compound	space group	case	functional	remark	result	experimental value
orthorhombic Bi2Se2Te	Immm	-	HSE12s	-	calculated smallest direct gap 0.837 eV	Bi2Se2Te (alloy, R-3m): band gap = 0.25 eV (ARPES at 10-80 K)
GaAl7As8	Amm2	neutral As vacancy (site 3 of 5), 64-atom cell	HSE06 hybrid DFT	-	calculated largest eigenvalue gap in the neighborhood of the Fermi level 1.290 eV; total spin magnetic moment of the cell 1 μB; largest local magnetic moment (spin contribution) 0.094 μB	-
tetragonal PdCuZn2	P4/mmm	neutral Vac(Pd), pure-element reservoirs, 32-atom supercell	DFT (PBEsol)	-	defect formation energy 1.70 eV	-
monoclinic FeTa2S6	C2/m	nanosheet, 2 monolayers	HISS	-	net magnetization 0.22 μB/atom	-
monoclinic VWAs8	C2	-	DFT (PBEsol)	-	V/N 19.1 Å³ per atom	-
monoclinic V2MnBr6	C2/m	nanosheet, 2 monolayers	SOGGA	not the ground state	EA 4.17 eV	-
LaNiCu11	P-1	neutral H interstitial, 26-atom cell, from the pure elements	HSE06 hybrid DFT	doubtful: it includes the strain energy of another functional's geometry	defect formation energy 0.11 eV	-
SrFeB	P4/nmm	(100) surface, 7.4 Å film	HSE06 hybrid DFT	-	average DOS within approximately ±0.2 eV of the Fermi level 0.348 states/eV per atom; near-EF spin polarization 26.97 %; largest local magnetic moment (spin contribution) 2.352 μB	-
Cd3Hg5Se8	Pm	-	r2SCAN meta-GGA	-	a-axis length 7.548 angstrom; lattice parameter b 4.362 angstrom; c 14.46 angstrom	-
ordered Sc2Hf0.5Ti0.5O5	Cm	Hg on the Sc site (site 1 of 4), substitution level 1/12	PET-OMat-S (machine-learned potential)	-	energy of substitution 9.42 eV	-
NbVAu	Cmmm	-	PET-OMat-S (machine-learned potential)	-	S-wave velocity of the polycrystalline material 2.008 km s⁻¹; elastic-constant Debye temperature TD 265.4 K	-
monoclinic Ag5Cu6Al	Cm	neutral H(i), pure-element reservoirs, 36-atom supercell	r2SCAN meta-GGA	-	defect formation energy 0.39 eV	-
orthorhombic BaSrAl2	Cmcm	(110) surface plane, d_slab = 8.8 Å	DFT (PBEsol)	-	average nearest-neighbor distance ⟨dNN⟩ 2.979 angstrom; geometric slab thickness excluding atomic radii 8.011 angstrom; minimum distance between any two atoms 2.530 angstrom	-
trigonal MgHgZn2Te4	P3m1	-	HSE06 hybrid DFT	-	V/N 31.8 Å³ per atom	-
orthorhombic W3MoGeSi7	Imm2	neutral Vac(W) (next to 2 Ge and 8 Si), pure-element reservoirs, 36-atom supercell	SCAN+rVV10	doubtful: it includes the strain energy of another functional's geometry	defect formation energy 3.00 eV	-
tetragonal SrPd2P4	I4/mmm	-	r2SCAN meta-GGA	-	average DOS within approximately ±0.2 eV of the Fermi level 0.153 states/eV per atom	-
orthorhombic Ti6WIr5	Cmmm	neutral Vac(Ir) (site 3 of 3), pure-element reservoirs, 36-atom supercell	r2SCAN meta-GGA	-	defect formation energy 1.51 eV	-
trigonal Ru5RhPt2	P3m1	(11-20) surface plane, d_slab = 5.4 Å	DFT (PBEsol)	-	surface energy 3.25 J m⁻²	-
tetragonal SrTiPd6	P4/mmm	neutral Vac(Sr), 32 atoms per supercell	DFT (PBEsol)	-	average DOS within approximately ±0.4 eV of the Fermi level 0.745 states/eV per atom	-
inverse Heusler Fe2CoGe	-	(110) surface plane, d_slab = 6.0 Å	DFT-LDA	-	average DOS within approximately ±0.2 eV of the Fermi level 0.963 states/eV per atom; near-EF spin polarization -35.96 %; largest local magnetic moment (spin contribution) 2.566 μB	-
trigonal BaPdSbO6	P312	neutral Vac(O), 27 atoms per supercell	PBEsol+DMFT	-	largest long-lived d-shell local moment in the paramagnetic state 0.019 μB; largest instantaneous d-electron local moment 1.112 μB	-
monoclinic HfPt2Se3Te3	Cm	nanosheet, 2 monolayers	optB88-vdW	doubtful	IP 4.78 eV	-
H2P2ZrO6	-	nanosheet	r2SCAN meta-GGA	-	a-axis length 5.458 angstrom; thickness excluding van der Waals radii 6.054 angstrom	-
tetragonal Mg4ZrZn5	P4/mmm	(110) surface plane, d_slab = 4.5 Å	r2SCAN meta-GGA	-	surface energy 0.96 J m⁻²	-